Calculated properties

* Li-Pt compound Li₂Pt (P6₃/mmc): DFT-PBEsol V/N 13 Å^3/atom; vs lab value: Li2Pt (P6/mmm): volume = 13.52 Å³/atom (diffraction)
* AuCu3-type YIn3 (Pm-3m): DFT-PBE V/N 25 Å^3/atom; vs lab value: volume = 24.33 Å³/atom (diffraction)